N1 Zr1 in P63/mmc / r²SCAN / V/N 12.1 Å3/atom [measured: N1 Zr1 (Fm-3m): volume 11.99 Å³/atom (diffraction)]
Pt1 Zn4 in I4/m / r²SCAN / V/N 14.0 Å3/atom
Cu4 Hf1 Sc1 in P4/mmm / PBEsol / V/N 14.6 Å3/atom
Ag1 Li1 S4 Si1 Sr1 in I-4 / HSE06+D3 / V/N 20.0 Å3/atom
Li6La3Bi3Te4O24 in I4132 / r²SCAN / V/N 12.7 Å3/atom
Na2MgNb4O8 in P2/m / HSE06 / V/N 10.9 Å3/atom
Rb3CuTiS4 in C2221 / HSE06 / V/N 30.7 Å3/atom
La1 N1 in R3m / optB86b-vdW / V/N 18.5 Å3/atom [measured: La1 N1 (Fm-3m): volume 18.30 Å³/atom (diffraction)]
Mo6 Os1 Pt1 in Pm-3 / r²SCAN / V/N 15.4 Å3/atom
CdSn2O5 in C2/c / r²SCAN+rVV10 / V/N 13.0 Å3/atom
Ba1 Be2 Pt2 in I4/mmm / r²SCAN / V/N 19.5 Å3/atom
Ge1 Se1 in C2/m / r²SCAN / V/N 29.6 Å3/atom [measured: Ge1 Se1 (Pnma): volume 22.91 Å³/atom (diffraction)]